Simulation summary

According to DFT (r2SCAN), Mg₂Cd₂Zn₂Se₅S (C2) has a length of lattice vector a of 5.851 Å, a cell parameter along the b axis of 17.70 Å, a unit cell dimension c of 5.850 Å, a density of 4.556 g/cc, an average nearest-neighbor distance of 2.492 Å and a conventional unit cell angle β of 90.10 deg.
At the DFT (r2SCAN) level, Ba4Si2SeS7 (P1) shows a length of lattice vector a of 6.680 Å, a cell parameter along the b axis of 6.844 Å, a unit cell dimension c of 8.985 Å, a density of 3.885 g/cc and an average nearest-neighbor distance of 2.427 Å.
At the DFT (r2SCAN) level, CoPt2Ni (P2/m) (-1.2% biaxial strain in the (001) plane) shows a length of lattice vector a of 4.476 Å, a cell parameter along the b axis of 2.676 Å, a unit cell dimension c of 4.698 Å, a density of 15.92 g/cc, an average nearest-neighbor distance of 2.607 Å and a shortest Pt–neighbor distance in the first coordination shell of 2.607 Å.
At the DFT (r2SCAN) level, Cd₄SnSe₅ (I4/mmm) (+2% uniaxial strain along [110]) shows a length of lattice vector a of 4.096 Å, a unit cell dimension c of 28.61 Å, a density of 6.667 g/cc, an average nearest-neighbor distance of 2.817 Å, a shortest Sn–neighbor distance in the first coordination shell of 2.859 Å and a d_max from Sn to its first coordination shell of 2.933 Å.
According to hybrid DFT (HSE06), Ag₂ZnSiO₄ (Pc) (+1.5% biaxial strain in the (001) plane) has a length of lattice vector a of 5.548 Å, a cell parameter along the b axis of 5.622 Å, a unit cell dimension c of 8.755 Å, a density of 5.802 g/cc, an average nearest-neighbor distance of 1.856 Å and a shortest O–neighbor distance in the first coordination shell of 1.634 Å. As measured, Ag2ZnSiO4 (Pc) has a = 5.42 Å (powder X-ray diffraction, on the paper's own axes).
According to DFT (r2SCAN), ordered SnS₀.₄Se₀.₄Te₀.₂ (R3m) has a length of lattice vector a of 4.230 Å, a unit cell dimension c of 53.62 Å, a density of 5.655 g/cc, an average nearest-neighbor distance of 2.869 Å, a shortest Sn–neighbor distance in the first coordination shell of 2.790 Å and a d_max from Sn to its first coordination shell of 3.322 Å.
According to r2SCAN+D3(BJ), MgBiSbF12 (P1) has a length of lattice vector a of 5.002 Å, a cell parameter along the b axis of 5.405 Å, a unit cell dimension c of 8.648 Å, a density of 4.872 g/cc, an average nearest-neighbor distance of 1.936 Å and a shortest F–neighbor distance in the first coordination shell of 1.852 Å.
At the DFT (r2SCAN) level, CuGa3As2Te2 (P-4m2) (+0.5% biaxial strain in the (110) plane) shows a length of lattice vector a of 4.120 Å, a unit cell dimension c of 11.82 Å, a density of 5.608 g/cc, an average nearest-neighbor distance of 2.505 Å, a shortest Cu–neighbor distance in the first coordination shell of 2.544 Å and a d_max from Cu to its first coordination shell of 2.544 Å.